Computed values

Compound  Space group  Case  Method  Remark  εs  expt.
Al5AsP4  No. 119  -  PBEsol  -  10.8  -
La4Se3S3  Pmc21  -  PBEsol  doubtful  20.4  -
F4PTl  No. 5  -  r²SCAN  -  14.8  -
Al3GaInP5  No. 44  -0.5% isotropic strain within the (001) plane  r²SCAN  -  10.4  -
In2N5Sc3  No. 12  -  PBEsol  -  44.0  -
Ca2O7SY4  No. 160  lattice parameters set to Ca2In4SO7 values  PBEsol  -  14.2  -
scheelite-type calcium molybdate  No. 88  -  PBEsol  -  12.0  static permittivity = 10.79 (scheelite, tetragonal, ceramic, microwave dielectric measurement)
AgGe2Rb  No. 123  -  r²SCAN  doubtful  6.1  -
cubic spinel cadmium indate  -  -2% isotropic strain within the (110) plane  PBEsol  doubtful  11.0  -
CdSiBr6  R-3  -  r²SCAN+D3(BJ)-ATM  -  14.9  -
Ba3O8P2  No. 166  +6.75% shear deformation between [1-100] and [11-20]  r²SCAN  -  13.3  -
Li2MgSiTe4  No. 121  +1% axial strain in the [100] direction  PBEsol  -  8.6  -
Sr2AlNbO6  Fm-3m  -0.8% uniaxial strain along [110]  PBEsol  -  27.6  unstrained Sr2AlNbO6 (Fm-3m): static permittivity = 18.7 (polycrystal, 90 K, capacitance bridge)
KN3  P4/mmm  -  PBEsol  -  6.5  KN3 (I4/mcm): static permittivity = 6.9
AsIn2LiTe2  No. 119  -  r²SCAN+D4  doubtful  10.9  -
CK  No. 189  -  r²SCAN  -  7.5  -
Ca2Se3Sn  No. 164  -  PBEsol  doubtful  25.0  -
AgInMg2S4  No. 121  -  r²SCAN+D4  -  7.4  -
sodium alanate (NaAlH4)  No. 63  -  r²SCAN+D3(BJ)  -  6.1  -
AsGa2PS6Se2  No. 1  -  r²SCAN  -  8.4  -
BBiO4Sr  No. 12  lattice parameters set to BaBiBO4 values  r²SCAN  -  21.5  -
C4N4PtZn  No. 132  -  r²SCAN  -  3.4  -
O6Pd2Zr  No. 162  -0.5% axial strain in the [1-100] direction  PBEsol  doubtful  23.0  -
B3 magnesium telluride  -  +2% strain along [001], no Poisson relaxation  PBEsol+D3(BJ)-ATM  -  7.9  unstrained MgTe (β, wurtzite, P63mc): static permittivity = 6.1
Ba3SeTe2  No. 71  -  r²SCAN  -  12.5  -
CdMg2Te4Zn  No. 25  +3.38% shear deformation between [010] and [100]  r²SCAN+D3(BJ)-ATM  -  8.8  -
S2Se3Zn5  No. 44  -2.4% axial strain in the [010] direction  r²SCAN  -  9.0  -
Cs6OTe2  No. 164  -  PBEsol+D4  -  11.3  -
strontium yttrium oxide (SrY2O4)  No. 227  -  PBEsol  -  13.8  SrY2O4 (Pnma): static permittivity = 15.4 (polycrystal, microwave measurement at 11 GHz)
InNaSe2  No. 164  -3% isotropic strain within the (0001) plane  PBEsol  doubtful  15.2  -
GeK2MgO4  No. 82  -  PBEsol  -  8.9  -
Br5IInNa2Sb  No. 1  -  PBEsol  -  19.9  -